Computed values

Task: estimate the r2SCAN+U result for K2LaSb3O10 (P23).
Answer: magnetization M 0.00 μB per atom

As measured, CdSb2O6 (P-31m) has an optical gap of 3.48 eV (at an unstated temperature, from a diffuse-reflectance Tauc plot, on a powder).
Task: estimate the HSE06 result for CdSb2O6 (P312).
Answer: computed smallest direct gap 3.02 eV and computed E<sub>g</sub> (with SOC) 2.99 eV

Q: What does a learned potential, on slabs that it relaxed and DFT didn't give for BaHf<sub>2</sub>SnSe<sub>2</sub>S<sub>4</sub> (No. 31)?
A: The Wulff-averaged surface energy from slabs optimized by a machine learning interatomic potential without DFT relaxation is 0.57 J/m², the surface area share of the dominant form in the equilibrium morphology (slabs relaxed by ML potential, not DFT) is 27 %, the Wulff shape flatness (MLIP-relaxed slabs, no DFT relaxation) is 1.02, the Wulff shape elongation (MLIP-relaxed slabs, no DFT relaxation) is 1.13 and the equilibrium morphology sphericity (slabs optimised by ML potential, not by DFT) is 0.92.

Q: What does HSE06 give for ZnSc<sub>3</sub>GaAl<sub>2</sub>O<sub>10</sub> (No. 10)?
A: The computed VBM–CBM gap is 4.71 eV.

Task: estimate the HSE06 result for InAlO3 (Pnma).
Answer: magnetization M 0.00 μB per atom

Q: What does HSE06 give for Sr<sub>2</sub>La<sub>5</sub>Th<sub>5</sub>O<sub>18</sub>I<sub>3</sub> (No. 63)?
A: The computed smallest direct gap is 4.03 eV.

Q: What does r2SCAN give for GaZr<sub>4</sub>C<sub>2</sub>S<sub>4</sub> (No. 10)?
A: The magnetization M is 0.00 μB per atom.

Task: estimate the r2SCAN+rVV10 result for LaReO<sub>4</sub>(CO<sub>3</sub>) (No. 29).
Answer: shear modulus μ 20 GPa and Young's modulus E 53 GPa